FeWSi2 (Amm2)
functional: DFT-PBEsol
E<sub>f</sub>: -0.10 eV per atom

ordered MgTe<sub>0.5</sub>Se<sub>0.5</sub> (P4/mmm, No. 123), superlattice period 3 + 3
functional: DFT-PBEsol
E<sub>f</sub>: -1.05 eV per atom

AgCuS<sub>4</sub>Ta<sub>2</sub> (P3m1, No. 156), superlattice period 1 + 1
functional: vdW-DF-cx
N(E) within ~0.4 eV of E<sub>F</sub>: 0.117 states/eV per atom

AgLi<sub>2</sub>Mg (P4/mmm, No. 123), superlattice period 1 + 1
functional: vdW-DF
remark: doubtful: it relaxed to a cell whose proportions differ from the given one's by over 8%
E<sub>f</sub>: -0.18 eV per atom

GeS<sub>2</sub>Se<sub>2</sub>Zn<sub>2</sub> (P-42m, No. 111), superlattice period 2 + 2
functional: PET-MAD-S 1.6+D3(BJ) (machine-learned potential)
E<sub>f</sub>: -0.71 eV per atom

CGePb<sub>2</sub> (P6<sub>3</sub>mc, No. 186)
functional: DFT-PBE
volume: 25.7 Å³ per atom

ordered SnS<sub>0.5</sub>Se<sub>1.5</sub> (P3m1, No. 156)
functional: HSE06@PBE
calculated band-gap energy: 1.13 eV

PdPtSr (Imma, No. 74), superlattice period 1 + 1
functional: LAK
N(E) within ~0.4 eV of E<sub>F</sub>: 0.442 states/eV per atom

ordered Ga<sub>1.5</sub>Al<sub>0.5</sub>NSb (Cm, No. 8)
functional: DFT-PBEsol
volume: 18.4 Å³ per atom

MoSeTe (R3m, No. 160)
functional: optB88-vdW
volume: 24.3 Å³ per atom

Co2Sb2PS (Pm)
functional: DFT (LDA)
N(E) within ~0.4 eV of E<sub>F</sub>: 0.303 states/eV per atom

Zn2PI, sheet, two layers, parallel, I over I
functional: PBE+D3(BJ)
interlayer binding energy of the bilayer: 0.322 J m⁻²

SSe<sub>5</sub>Zn<sub>6</sub> (Cm, No. 8)
functional: DFT (LDA)
harmonic mean of the directional hole effective masses: 0.296 m0

ordered MnSb<sub>0.5</sub>As<sub>0.5</sub> (P-6m2, No. 187), superlattice period 3 + 3
functional: MACE-MPA-0 (machine-learned potential)
volume: 18.1 Å³ per atom

BCo<sub>2</sub>FeSn (P4/mmm, No. 123)
functional: DFT (LDA)
remark: doubtful
volume: 10.8 Å³ per atom

GaSe, two-dimensional structure, bilayer, 180° twist, Se on top of Se
functional: PBE+D3(BJ)
unit-cell parameter a: 3.773 angstrom
average nearest-neighbour interatomic distance: 2.468 angstrom
thickness between the outermost atoms: 13.44 angstrom
center-to-center interlayer distance: 8.608 angstrom

BrClPb (Cmmm, No. 65), superlattice period 1 + 1
functional: DFT-PBEsol
CBM effective mass: 0.31 m0

delafossite AgO<sub>2</sub>Sc
functional: DFT-PBEsol
remark: doubtful
harmonic mean of the directional hole effective masses: 0.627 m0

Zr2Ta2C2PN (#123), 2/2 SL
functional: DFT-PBEsol
volume: 12.9 Å³ per atom

ordered In<sub>0.5</sub>Ga<sub>0.5</sub>Se<sub>0.5</sub>Te<sub>0.5</sub>, two-dimensional structure, bilayer, parallel stacking, Se over Ga
functional: r²SCAN+rVV10
remark: doubtful
ionisation energy: 5.00 eV

InS, sheet, two layers, turned 180°, S over S
functional: hybrid DFT (HSE06)
calculated direct band gap: 2.451 eV

Ba<sub>2</sub>BrClF<sub>2</sub> (P2<sub>1</sub>/m, No. 11), superlattice period 2 + 2
functional: DFT-PBEsol
static dielectric constant ε<sub>0</sub>: 9.2

ZrSeTe, sheet, two layers, parallel, Se over Te
functional: PBE+D3(BJ)
N(E) within ~0.2 eV of E<sub>F</sub>: 0.251 states/eV per atom
interlayer binding energy of the bilayer: 0.300 J m⁻²

Al<sub>2</sub>AsB<sub>2</sub>N<sub>2</sub>P (P3m1, No. 156), superlattice period 2 + 2
functional: MACE-MPA-0 (machine-learned potential)
E<sub>f</sub>: -0.64 eV per atom

cubic perovskite O<sub>3</sub>SrTi
functional: DFT (LDA)
volume: 11.5 Å³ per atom
experiment: volume 11.91 Å³/atom (diffraction)

ordered Hf<sub>0.5</sub>Ti<sub>0.5</sub>O<sub>2</sub> (I-4m2, No. 119), superlattice period 1 + 1
functional: DFT-PBE
volume: 12.9 Å³ per atom

ordered Cd<sub>0.5</sub>Zn<sub>0.5</sub>Se<sub>0.5</sub>S<sub>0.5</sub> (R3m, No. 160)
functional: Stillinger-Weber (force field)
volume: 23.6 Å³ per atom

BaMnO<sub>6</sub>SrW (F-43m, No. 216), superlattice period 1 + 1
functional: HSEsol
net magnetization: 0.50 μB per atom

MoS<sub>2</sub>, two-dimensional structure, bilayer, 0° twist, S at the hollow site
functional: hybrid DFT (HSE06)
remark: doubtful
ionisation energy: 5.76 eV

ordered In<sub>0.5</sub>Ga<sub>0.5</sub>S<sub>0.5</sub>Se<sub>0.5</sub>, two-dimensional structure, bilayer, parallel stacking, Se over Ga
functional: HSE06@PBE
calculated band-gap energy: 1.92 eV

ordered In<sub>0.75</sub>Ga<sub>0.25</sub>Te<sub>0.5</sub>Se<sub>0.25</sub>S<sub>0.25</sub> (P3m1, No. 156), superlattice period 1 + 1
functional: r²SCAN+D3(BJ)
CBM effective mass: 0.13 m0

TiNbRu4Al2 (P4/mmm), 2 + 2 superlattice
functional: DFT (r2SCAN)
remark: doubtful: it includes the strain energy of another functional's geometry
E<sub>f</sub>: -0.73 eV per atom